Simulation summary

Nb [Im-3m] / GGA-PBE / electronic density of states near the Fermi level (within about 0.4 eV) 1.403 states/eV per atom / directionally averaged bare plasma frequency 9.090 eV / ρ0λ averaged over transport directions 3.946 10⁻¹⁶ Ω m² [experimental value: plasma energy 7.21 eV (from infrared Drude fit, optical), product of resistivity and mean free path 3.72 10⁻¹⁶ Ω m² (the material constant of Mayadas et al.)]
nickel trialuminide [Cmmm], Cd substituting for Al (next to 10 Al and 2 Ni), site fraction 1/24 / GGA-PBE / electronic density of states near the Fermi level (within about 0.4 eV) 0.433 states/eV per atom
NbTaCN [Pmm2], O substituting for N, dopant: O, 12.5% / r²SCAN / electronic density of states near the Fermi level (within about 0.4 eV) 0.471 states/eV per atom
Hg2Cs [Fd-3m] / r²SCAN (remark: doubtful) / electronic density of states near the Fermi level (within about 0.4 eV) 0.684 states/eV per atom
PtIrSi2(100) surface [Pmn21], film thickness 3.5 Å / DFT-LDA / electronic density of states near the Fermi level (within about 0.4 eV) 0.601 states/eV per atom
ordered PdSe0.75S1.25 [R3] / GGA-PBE / electronic density of states near the Fermi level (within about 0.4 eV) 0.581 states/eV per atom
GaIn2Te2Se [P3m1], Pb substituting for In (next to 6 Te), dopant: Pb, 12.5% / revTPSS / electronic density of states near the Fermi level (within about 0.4 eV) 0.390 states/eV per atom
B2 ruthenium aluminide, Si substituting for Al, site fraction 1/16 / DFT-LDA / electronic density of states near the Fermi level (within about 0.4 eV) 0.676 states/eV per atom
SnVS4, 2D slab / WC / electronic density of states near the Fermi level (within about 0.4 eV) 0.501 states/eV per atom / spin polarization near EF 48.53 % / largest local magnetic moment (spin contribution) 0.705 μB
Nb2W2SSe7 [Pm] / r²SCAN+rVV10 (remark: doubtful) / electronic density of states near the Fermi level (within about 0.4 eV) 0.350 states/eV per atom
Al3ZnC3 [R3m] / r²SCAN (remark: doubtful) / electronic density of states near the Fermi level (within about 0.4 eV) 0.381 states/eV per atom
gamma-CuTi, neutral Cu vacancy, 32-atom simulation cell / GGA-PBE / electronic density of states near the Fermi level (within about 0.4 eV) 0.649 states/eV per atom
Sn3Pt2 [P63/mmc] / GGA-PBE (remark: doubtful) / electronic density of states near the Fermi level (within about 0.4 eV) 0.285 states/eV per atom
NbTa5N6 [P-62m], C substituting for N (next to 1 Nb and 4 Ta), dopant: C, 16.7% / r²SCAN / electronic density of states near the Fermi level (within about 0.4 eV) 0.122 states/eV per atom
TaHfN2 [Amm2], Zr substituting for Hf (site 2 of 2), dopant: Zr, 16.7% / GGA-PBE / electronic density of states near the Fermi level (within about 0.4 eV) 0.316 states/eV per atom
Re3VZr2 [P63/mmc] / DFT-LDA / electronic density of states near the Fermi level (within about 0.4 eV) 0.863 states/eV per atom